Computed values

| formula | space group | case | method | calculated electronic band gap [eV] | expt. |
|---|---|---|---|---|---|
| InP | P4/mmm | - | PBEsol+D3(BJ) | 0.00 | InP (F-43m): band gap 1.29 eV (298 K) |
| Ge3Si | P63mc | - | HSEsol | 0.83 | - |
| Ca3Hf3Cd2C2 | #115 | - | LAK | 0.00 | - |
| In2S2Se | #164 | - | HSE06+D3(BJ) | 0.00 | - |
| zinc-blende CdSe | - | - | GW (G₀W₀@PBE) | 1.12 | band gap 1.7 eV (zincblende, 300 K) |
| BaCaYAsO6 | F-43m | - | PBE0@PBE | 5.93 | - |
| high quartz (SiO2) | - | - | r²SCAN+D3(BJ) | 6.12 | SiO2 (phase not stated): band gap 9.0 eV (300 K) |
| InBN2 | #31 | - | PBE0@PBE | 2.88 | - |
| GeSiN2O | #8 | +1.5% [010] uniaxial strain | HSE06@PBE | 4.68 | - |
| hexagonal V2N | - | - | LDA | 0.00 | - |
| Ru3Ni | #71 | at a pressure of 1.5 GPa | PBEsol | 0.00 | - |
| TaW3S6Te2 | #187 | biaxially strained by +3% in the (0001) plane | PBE+D3(BJ) | 0.00 | - |
| AlIn5N6 | P31m | - | HSE06@PBE | 1.05 | - |
| SiSn | #156 | - | HSE06@PBE | 0.62 | - |
| γ-Li3BN2 | - | - | HSE06@PBE | 4.50 | - |
| HfGeO4 | #115 | same cell size and shape as HfZrO4 | GW (G₀W₀@PBE) | 0.72 | - |
| TiCoIrAl | #99 | same cell size and shape as TiCoNiAl | PBEsol | 0.00 | - |
| ZrV5CN5 | #156 | biaxially strained by +1% in the (0001) plane | PBE | 0.00 | - |
| zinc-blende GaP | - | - | WC | 1.46 | band gap 2.3 eV (zinc-blende, indirect) |
| Cs2K3CuO2Te | #115 | - | PBEsol | 0.82 | - |
| HfO2 | #137 | +1.6% strain along the [100] axis, no transverse cell relaxation | B3LYP | 6.52 | unstrained HfO2 (phase not stated): band gap 5.68 eV (approximate value) |
| NaGaS2 | #187 | - | PBE+rVV10L | 0.00 | - |
| monoclinic ZnWO4 | - | biaxially strained by +0.5% in the (001) plane | HSE06@PBE | 4.66 | - |
| Sr6SnPbO2 | #123 | P4/mmm atomic arrangement with 33% mixed pairs | PBE | 0.00 | - |
| Re3S4Cl | #2 | biaxially strained by +1.5% in the (001) plane | PBE+D3(BJ) | 1.24 | - |
| wurtzite InAs | P63mc | -0.5% biaxial strain in the (11-20) plane | LDA | 0.00 | InAs (wurtzite, P63mc): band gap 0.44 eV (nanostructure, 300 K, polarized photocurrent spectroscopy) |
| ScNbS4 | #10 | biaxially strained by +0.75% in the (100) plane | PBE+D3(BJ) | 0.00 | - |
| LaAlO3 | #221 | same cell size and shape as LaCrO3 | PBEsol | 3.32 | unstrained LaAlO3 (amorphous): band gap 5.6 eV |
| GeSiO4 | #65 | at a pressure of 3 GPa | HSE06@PBE | 5.29 | - |
| MgCuPCl | #25 | -1.5% [100] uniaxial strain | LAK | 0.00 | - |
| CdSiNSb | #156 | - | PBEsol0 | 0.85 | - |
| TlSbO2 | #99 | - | PBE+D3(BJ) | 1.14 | - |